MS0 run on rhombohedral MgSnO3 [R32, No. 155] finished: computed smallest direct gap = 3.003 eV
HSEsol run on tetragonal NaZnAsO4 [I-4, No. 82], +2% uniaxial strain along [100], other dimensions held finished: computed smallest direct gap = 5.086 eV
HSE run on ScInAl2N4 [R3m] finished: computed smallest direct gap = 3.690 eV
DSH run on trigonal GaAl2N3 [P-3m1, No. 164] finished: computed smallest direct gap = 6.149 eV [experimental value: GaAl2N3 (alloy, P63mc): band gap 4.87 eV (film, optical transmittance and reflectance)]
DD-RSH-CAM run on rhombohedral K2TlPBr6 [R-3, No. 148] finished: computed smallest direct gap = 2.550 eV
r²SCAN run on monoclinic In3AlP3Sb [Cm, No. 8] finished: computed smallest direct gap = 0.466 eV
HSE run on rhombohedral InAl5N4As2 [R3, No. 146], +2.4% biaxial strain in the (0001) plane finished: computed smallest direct gap = 2.272 eV
PBEsol0 run on orthorhombic BaYCuSe3 [Cmcm, No. 63] finished: computed smallest direct gap = 2.682 eV
HISS run on orthorhombic Ga6P2As3Sb [Pmm2, No. 25] finished: computed smallest direct gap = 1.516 eV
HSE run on tetragonal Mg2AgGaSe4 [I-42m, No. 121] finished: computed smallest direct gap = 2.488 eV
rSCAN run on orthorhombic Na2H2I3Br [Fmm2, No. 42] finished: computed smallest direct gap = 3.729 eV
r2SCAN+SOC run on tetragonal AgTlSe2 [I-42d, No. 122], on the lattice of AgInSe2 (remark: doubtful: the gap is so narrow that the bands may be crossed or inverted) finished: computed smallest direct gap = 0.039 eV
AM05 run on rhombohedral Zn7S4Se3 [R3m, No. 160] finished: computed smallest direct gap = 1.456 eV
GLLB-SC run on B2PSb [I-42d], on the lattice of B2PAs finished: computed smallest direct gap = 1.337 eV
RS-DDH run on tetragonal Li2CdSnS4 [I-42m, No. 121], -3% biaxial strain in the (001) plane finished: computed smallest direct gap = 3.530 eV [experimental value: unstrained Li2CdSnS4 (Pmn21): band gap 3.26 eV (powder, diffuse reflectance)]
optB88-vdW run on orthorhombic SiS2 [Ibam, No. 72], -2.25% uniaxial strain along [010] finished: computed smallest direct gap = 2.686 eV
r²SCAN run on tetragonal Bi3O4Br [P4/mmm, No. 123] finished: computed smallest direct gap = 2.038 eV
GGA-PBEsol run on cubic AuNbF6 [Fm-3m, No. 225] finished: computed smallest direct gap = 2.174 eV
CAM-B3LYP run on tetragonal B2AsBi [P-4m2, No. 115], on the lattice of B2AsSb finished: computed smallest direct gap = 4.034 eV
evGW0@r2SCAN run on tetragonal CsRbGeBr4 [I4mm, No. 107], -2% biaxial strain in the (110) plane finished: computed smallest direct gap = 2.328 eV
DD-RSH-CAM run on cubic Cs2RbAsF6 [Fm-3m, No. 225], +0.8% uniaxial strain along [110] finished: computed smallest direct gap = 8.540 eV
HISS run on monoclinic Sr4As2ClBr [P2/m, No. 10], +1% biaxial strain in the (100) plane finished: computed smallest direct gap = 2.258 eV
GGA-PBEsol run on alpha-Zn2V2O7 [C2/c] finished: computed smallest direct gap = 2.547 eV
HSE06+D3(BJ) run on gray Se, at 2 GPa finished: computed smallest direct gap = 1.338 eV [experimental value: Se (P3221) at ambient pressure: smallest direct gap 1.95 eV (at an unstated temperature)]
HSE06+D3 run on trigonal As2Se3 [P-3m1, No. 164], +2.4% biaxial strain in the (0001) plane, other dimensions held finished: computed smallest direct gap = 1.027 eV, energy relative to the unstrained cell = 10.87 meV/atom, mean in-plane stress, positive in tension = 3.056 GPa [experimental value: unstrained As2Se3 (phase not stated): smallest direct gap 2.2 eV (single crystal, optical absorption and photoconduction)]
HSE12s run on rhombohedral Ga2Al3P2Sb3 [R3m, No. 160], at 1.5 GPa finished: computed smallest direct gap = 1.054 eV
DD-r2SCANH run on tetragonal ZnBeSe2 [I-42d, No. 122], +4.5% shear strain between [110] and [001] finished: computed smallest direct gap = 3.923 eV
HSE run on tetragonal Cs3RbN6I2 [P4, No. 75] finished: computed smallest direct gap = 5.356 eV
BEEF-vdW run on tetragonal SrCu2SiSe4 [I-42m, No. 121], on the lattice of CaCu2SiSe4 finished: computed smallest direct gap = 1.267 eV
sX-LDA run on Pb2Sb2O4BrCl [Amm2] finished: computed smallest direct gap = 2.529 eV
GW (G0W0@r2SCAN) run on tetragonal MgZnO2 [I4_1/amd, No. 141] finished: computed smallest direct gap = 5.226 eV [experimental value: MgZnO2 (alloy, P63mc): band gap 4.5 eV (film)]
HSEsol run on rhombohedral Ca2AuO2Cl [R-3m, No. 166] finished: computed smallest direct gap = 4.030 eV